Calculated properties

Within HSEsol, EuAg₃MgIr₃S₈O₃₂ in C2/m (remark: the magnetic order is undecided) is found to have a largest local moment of 6.81 Bohr magnetons and a magnetization of 0.14 T.
Within r2SCAN, the (110) surface of AlAuTe₂ in I-42d (remark: on (110), next to Au) is found to have a r2SCAN H₂(g) dissociative chemisorption barrier of 0.78 eV, an E_TS(H₂ dissociation, r²SCAN) of 0.78 eV and a r2SCAN energy of H₂ fragments coadsorbed on neighboring sites of 0.61 eV.
ThGa₃ZnAc₇N₁₂ in P-1 was studied in r2SCAN+rVV10, where its magnetization M equals 0.00 μ_B/atom.
Within r2SCAN, Na₃BiB₂O₆ in P2₁/c is found to have a volume per atom of 12.1 Å³/atom.
Al₄Ca₃O₉ in Cmm2 was studied in r2SCAN, where its self-trapping energy of the hole polaron equals 1.30 eV and its depth of the hole polaron level equals 2.96 eV.
Within r2SCAN, VBiO₄ in P-43m is found to have a formation energy per atom of -2.00 eV/atom.
Within HSE06, Rh₆Na₁₁KF₃₆ in P321 is found to have a volume per atom of 13.7 Å³/atom.
ZnInO₅P in Pnma was studied in r2SCAN+rVV10, where its incompressibility equals 139 GPa.
Within r2SCAN, Ag15Cd4O20 in P4/m is found to have a formation energy per atom of -0.28 eV/atom.
ZnMg₂As₂ in P3m1 was studied in r2SCAN, where its formation energy per atom equals -0.61 eV/atom.
FeMoAs₂ in P2₁/m was studied in r2SCAN, where its G equals 81 GPa and its Young's modulus equals 199 GPa.
Within RPBE, the (11-21) surface of Fe2P-type Mn₂P in P-62m is found to have a DFT-RPBE adsorption energy E_ad of molecularly adsorbed N₂ of -0.47 eV.
Pd₂Rb in Cmcm was studied in r2SCAN, where its formation energy per atom equals -0.03 eV/atom.
Within r2SCAN, Zr₆Hf₂C₇ in Fm-3m is found to have a magnetization M of 0.00 μ_B/atom.
Within r2SCAN+D4, ordered W₀.₇₅Mo₀.₂₅ZnAl₂ in P2₁/m is found to have an incompressibility of 162 GPa.
Within r2SCAN+rVV10, Si₂O₃Cl₂ in C2 is found to have a volume per atom of 19.2 Å³/atom. Measurements on Si2O3Cl2 (R-3) find a volume of 20.34 Å³/atom (291 K, diffraction).